(0 0 1)-oriented clinopyroxene magnesium metagermanate surface (space group C2/c), 5.1 Å thin film by DFT-PBEsol (remark: doubtful: the cells may differ in a second way, such as a distortion that only some of them made, so their differences needn't come from the stated change) → calculated minimum direct energy gap 3.053 eV [measured: bulk MgGeO3 (Pbca): optical gap = 5.68 eV (polycrystal, 295 K, diffuse reflectance)]
(1 1 1)-oriented vacancy-ordered double perovskite dipotassium hexabromoplatinate surface (space group Fm-3m), 12.2 Å thin film by DFT-PBE → calculated minimum direct energy gap 1.369 eV
GaInSeTe (space group Cm), two-dimensional structure, 2-layer by HSE06@PBE → calculated minimum direct energy gap 1.827 eV
(1 0 0)-oriented CdMgSe<sub>2</sub> surface (space group Pmn2<sub>1</sub>), 8.5 Å thin film by HSE06@PBE → calculated minimum direct energy gap 2.872 eV